Calculated properties

Q: What does DFT-LDA give for FeB (iron monoboride) (#62) (↑↑ spin arrangement)?
A: The magnetization M is 0.52 μB/atom.
Measurements on FeB (beta-FeB type, Pnma) find a saturation moment per atom of 0.55 μB (4 K, magnetometry).

Q: What does DFT-LDA give for NaCrS2 (sodium thiochromite) (#164) (at the lattice parameters of NaRhS2)?
A: The maximum site-projected spin moment is 3.002 μB.
As measured, unstrained NaCrS2 (R-3m) has an ordered moment of 2.48 μB (for Cr, powder neutron diffraction).

Task: estimate the GGA-PBEsol result for ordered YSc0.5In0.5N2 (#69).
Answer: electron effective mass m* 0.26 m₀

Q: What does PET-OMAD-S (machine-learned potential) give for PbHg4S5 (lead mercury sulfide) (#156)?
A: The cell volume per atom is 26.9 Å³/atom.

Q: What does HSE give for Cs3KRb2O6 (cesium potassium rubidium oxide) (#44)?
A: The calculated minimum direct energy gap is 3.389 eV.

Task: estimate the GGA-PBEsol result for the Hf-Ta compound HfTa (#221) (-1.5% biaxial strain parallel to (001)).
Answer: cell volume per atom 19.3 Å³/atom

Q: What does TASK give for 3R-MoS2 (R3m) (+6.75% shear strain between [11-20] and [0001])?
A: The calculated minimum direct energy gap is 2.002 eV.

Q: What does AM05 give for AuSbSn (#166) (at the lattice parameters of CuSbSn)?
A: The reflectance (589 nm) is 72.64 %, the real part of the complex refractive index at 589 nm is 2.388, the extinction coefficient k at 589 nm is 4.841, the real part of the complex refractive index at 193 nm is 0.851 and the extinction coefficient k at 193 nm is 2.082.